Calculated properties

DFT (LDA) gives Ni2SiGe (Fm-3m, #225) (at 12 GPa) an electronic DOS in a window of about ±0.2 eV centered on the Fermi energy of 0.329 states/eV per atom and a Fermi-surface average of v_F of 6.869 10⁵ m/s.

DFT-r2SCAN gives GaInTe2 (P3m1, #156) a CBM effective mass of 0.11 mₑ.

BEEF-vdW gives Y3Rh2ZnAu2 (Ama2) an electronic DOS in a window of about ±0.4 eV centered on the Fermi energy of 0.603 states/eV per atom.

PET-MAD-S 1.6 (machine-learned potential) predicts that Y3O4At (P4/mmm) has a volume per atom of 18 Å³/atom.

DFT-r2SCAN predicts that Ti2Ge2Te7 (C2/m, #12) has an electronic DOS in a window of about ±0.4 eV centered on the Fermi energy of 0.469 states/eV per atom.

r²SCAN+D3(BJ) predicts that C16H20S2 (P-1, #2) (at 1 GPa) has a lowest Γ-point phonon frequency excluding acoustic modes (imaginary reported as negative) of 57.77 1/cm.

DFT-PBEsol gives titanium dioxide(H) (remark: doubtful) a directional harmonic mean hole mass ⟨1/m_h*⟩⁻¹ of 1.874 mₑ. As measured, TiO2 (anatase, I41/amd) has a hole mass of 0.8 m_e (298 K).

DFT-r2SCAN gives body-centered cubic vanadium a volume per atom of 13 Å³/atom. When V (Im-3m) is measured, the volume is 13.85 Å³/atom (300 K, diffraction).